Simulation summary

crystal, space group, case, method, remark, result, measured
BN, "F-43m, no. 216", -, DFT (PBEsol), -, Tr(κ_L)/3 at room temperature 877.3 W/m-K; average lattice thermal conductivity of the isotopically pure crystal at room temperature 1848 W/m-K, thermal conductivity = 7.4 W/(cm K) (zincblende)
NaCu2, Fd-3m, -, DFT (r2SCAN), -, formation energy from the elements 0.13 eV atom⁻¹, -
Ga2InN3, "P3m1, no. 156", (0001) in-plane biaxial strain of +2.4%, hybrid DFT (HSE06), -, computed E_g 1.48 eV, -
Zr2GaSb3, P-4m2, +2.4% shear strain between [100] and [001], DFT (r2SCAN), without LO-TO splitting, highest-frequency Γ mode without LO–TO splitting 202 cm^-1, -
Li2MgZnAs2, P-4m2, 2 + 2 superlattice, evGW@r2SCAN, -, computed E_g 1.90 eV, -
B2HfRu2, "I4/mmm, no. 139", -, hybrid DFT (HSE06), -, computed E_g 0.00 eV, -
Al4GeHfO10, Amm2, -, hybrid DFT (HSE06), -, lowest zone-center optical phonon frequency (negative if imaginary) 97.16 cm^-1, -
S5SeSn3, "Cm, no. 8", -, r2SCAN+D3(BJ), doubtful, direction-averaged hole mass m_h (harmonic mean) 0.625 m0, -
Pb2MgSnTe4, R3m, +2% biaxial strain in the (11-20) plane, hybrid DFT (HSE06), -, volume per atom 32.6 Å³/atom, -
Ag2SeTe2, "C2/m, no. 12", shear strain of +3.6% between the [100] and [010] directions, hybrid DFT (HSE06), -, "near-Fermi-level density of states (DOS, window half-width ≈ 0.2 eV) 0.359 states/eV per atom; E(ε) − E(0) 0.657 meV per atom; shearing stress 0.231 GPa", -
CuHgNaSe4Sn, "I-4, no. 82", -, vdW-DF-C09, -, volume per atom 27.5 Å³/atom, -
Ca2Pt3Rh, "R-3m, no. 166", shear strain of +4.5% between the [1-100] and [0001] directions, hybrid DFT (HSE06), without LO-TO splitting, highest-frequency Γ mode without LO–TO splitting 242 cm^-1, -
Br6InRb2Sc, "R-3, no. 148", -, DFT (PBEsol), -, volume per atom 35.4 Å³/atom, -
PdAuAgSn2, P3m1, -, DFT (PBEsol), -, product of resistivity and electron mean free path along the c direction 20.48 10⁻¹⁶ Ω m², -
Cu2PtZr, "P4/mmm, no. 123", -, hybrid DFT (HSE06), without LO-TO splitting, highest-frequency Γ mode without LO–TO splitting 198 cm^-1, -
Br6CsIn2Rb, "Cm, no. 8", -, DFT (r2SCAN), -, volume per atom 43.2 Å³/atom, -
BCNa, "P6_3/mmc, no. 194", (0001) in-plane biaxial strain of +1.5%, r2SCAN+D3(BJ)-ATM, without LO-TO splitting, highest-frequency Γ mode without LO–TO splitting 1015 cm^-1, -
TeZn, "P-3m1, no. 164", -, PBEsol+D3, -, computed direct band gap 0.913 eV, TeZn (F-43m): band gap = 2.26 eV
S2SeZn3, "P6_3mc, no. 186", -, BEEF-vdW, -, computed E_g 1.48 eV, -
LiNi2P2, "I4/mmm, no. 139", (001) in-plane biaxial strain of +4.5%, hybrid DFT (HSE06), -, volume per atom 13.3 Å³/atom, unstrained LiNi2P2 (I4/mmm): volume = 13.04 Å³/atom (diffraction)
KCdP, P63/mmc, -, PBEsol+D3(BJ), -, "C13 14.89 GPa; C33 33.27 GPa; C44 20.06 GPa; Hill-averaged Poisson ratio 0.220; longitudinal sound velocity v_l (polycrystalline) 4.253 km s⁻¹; speed of sound (shear waves, polycrystal) 2.549 km s⁻¹", -
Au4Ti, "I4/m, no. 87", -1.5% uniaxial deformation along [100], PBEsol+DMFT, -, largest long-lived d-shell local moment in the paramagnetic state 0.363 μB; largest instantaneous d-shell magnetic moment 1.688 μB; QP mass enhancement 1.298, -
As2K2PbSn, "P3m1, no. 156", -, DFT-LDA, -, "C13 18.03 GPa; C33 39.70 GPa; C44 18.40 GPa; Hill-averaged Poisson ratio 0.243; longitudinal sound velocity v_l (polycrystalline) 3.247 km s⁻¹; speed of sound (shear waves, polycrystal) 1.892 km s⁻¹", -
CdPRb, "P4/nmm, no. 129", -, TM, -, electron effective mass 0.13 m0, -
Rh3YZr2, "P4/mmm, no. 123", -, DFT (PBEsol), without LO-TO splitting, highest-frequency Γ mode without LO–TO splitting 196 cm^-1, -
Cl6CuNa2Sn, "R3, no. 146", -, optB88-vdW, -, "near-Fermi-level density of states (DOS, window half-width ≈ 0.2 eV) 0.210 states/eV per atom", -
Ti4AsPS4, P2/m, -, DFT-LDA, -, "near-Fermi-level density of states (DOS, window half-width ≈ 0.4 eV) 0.566 states/eV per atom", -
GdNSn, "P4/nmm, no. 129", at p = 1 GPa, DFT (r2SCAN), -, total magnetic moment per atom 2.19 μB/atom, -
CoHf4Pd, "P4/mmm, no. 123", -, DFT (r2SCAN), -, lowest zone-center optical phonon frequency (negative if imaginary) 53.98 cm^-1, -
Br3ClF4Rb2Sc2, "I4mm, no. 107", (001) in-plane biaxial strain of -4.5%, DFT (PBEsol), -, computed direct band gap 3.562 eV, -
Li3PSe3Te, "Cm, no. 8", -, PET-MAD-S 1.6+D3(BJ) (machine-learned potential), -, volume per atom 23.6 Å³/atom, -
MgCdHg2Se4, Pm, on the lattice of MgCdHg2S4, r2SCAN+D3(BJ)-ATM, "doubtful: a control may not isolate what it is meant to, or may not be quite as described", computed direct band gap 1.146 eV, -